First-principles data

Ir2CuAl4 intermetallic (R-3m, rhombohedral), shear strain of +1.5% between the [1-100] and [11-20] directions by HSE06 -> calculated bandgap energy 0.00 eV
O4PTa (Cm, monoclinic) by r2SCAN -> mean atomic volume 13.5 Å³/atom
Ge4Pb7Si (P3m1, trigonal) by PBEsol (remark: without LO-TO splitting) -> highest phonon wavenumber at q = 0 (without LO–TO splitting) 321 cm^-1
delafossite CuGaO2, under 10 GPa pressure by r²SCAN+D3(BJ)-ATM -> mean atomic volume 10.3 Å³/atom; vs lab value: CuGaO2 (R-3m) at ambient pressure: volume 11.32 Å³/atom (diffraction)